| Compound | Space group | Theory | Remark | Result | experiment |
|---|---|---|---|---|---|
| cubic barium zirconium oxide | - | r2SCAN0 | - | highest phonon at Γ with LO-TO splitting 712 cm⁻¹ | - |
| B-type samarium sesquioxide | - | HSEsol | - | lattice constant a 14.073 Å; lattice constant b 3.585 Å; lattice constant c 8.773 Å; cell angle β 99.83 degrees | a = 14.16, b = 3.621, c = 8.84 Å (powder X-ray diffraction, on the paper's own axes) |
| monoclinic NiP2 | C2/c | rVV10 | - | computed least direct gap 0.48 eV | band gap = 0.73 eV (optical absorption edge at room temperature) |
| delafossite palladium cobalt oxide | R-3m | r2SCAN+rVV10 | - | formation energy -1.11 eV/atom | - |
| double perovskite barium yttrium tantalate | Fm-3m | r2SCANh | - | computed least direct gap 4.85 eV | band gap = 4.6 eV (powder, diffuse reflectance) |
| hydroxyl topaz (Al2SiO6H2) | Pnma | PBE0 | - | lattice constant a 8.951 Å; lattice constant b 8.534 Å; lattice constant c 4.669 Å | - |
| EuK2SiSe5 | P2_1/c | PBE+D3 | - | formation energy -1.13 eV/atom | - |
| Sn2Ga2S5 | Pna2_1 | r2SCAN | - | volume 24.2 Å³/atom | volume = 23.33 Å³/atom (diffraction) |
| PrPt | Pnma | HSE06 | - | volume 24.6 Å³/atom | - |
| B1 lanthanum monophosphide | - | r2SCAN | - | computed least direct gap 0.35 eV | - |
| CrCl3 | C2/m | r2SCAN+rVV10 | - | lattice constant a 5.962 Å; lattice constant b 10.322 Å; lattice constant c 6.082 Å; cell angle β 108.52 degrees | a = 5.967, b = 10.332, c = 6.131 Å (single crystal, 293 K, single-crystal X-ray diffraction, on the paper's own axes) |
| hexagonal CrH | P63/mmc | HSEsol | - | isotropic shear modulus 79.7 GPa; isotropic Young's modulus 189 GPa; isotropic Poisson's ratio 0.184; elastic constant C11 220 GPa; elastic constant C12 46.8 GPa; elastic constant C13 46.7 GPa | - |
| monoclinic potassium chlorate(V) | P2_1/m | r2SCAN+D4 | - | lattice constant a 4.625 Å; lattice constant b 5.541 Å; lattice constant c 6.806 Å; cell angle β 107.48 degrees | a = 4.657, b = 5.591, c = 7.099 Å (single crystal, single-crystal X-ray diffraction, on the paper's own axes) |
| CsCl-type titanium nickelide | - | HSE06+D3 | - | volume 13.1 Å³/atom | TiNi (P21/m): volume = 13.69 Å³/atom (diffraction) |
| BIBO (BIBO) | - | PBE0 | - | electronic permittivity 3.08 | electronic permittivity = 2.9 (monoclinic, single crystal, along b, 300 K, polarized IR reflectivity) |
| cadmium dichloride | R-3m | RPBE | it relaxed far from the starting structure | computed band gap 3.71 eV | band gap = 6.4 eV (single crystal, near-normal-incidence reflectance) |